Calculated properties

optB86b-vdW gives ZrPd3Au2 (Cmmm) an average DOS within approximately ±0.2 eV of the Fermi level of 0.354 states/eV per atom. r2SCAN predicts that GaPO4 (gallium(III) phosphate) (I-4) has an atomic volume of 14.9 A^3/atom. In experiments on GaPO4 (P3121), the volume is 12.74 Å³/atom (293 K, diffraction). PBEsol+D3(BJ) gives BS (boron monosulfide) (Fmm2) a lowest zone-centre optic mode frequency (negative when imaginary) of 190.7 cm^-1. PET-OMAD-S (machine-learned potential) gives Ru4As6BiP (Cm) a B0 of 145 GPa.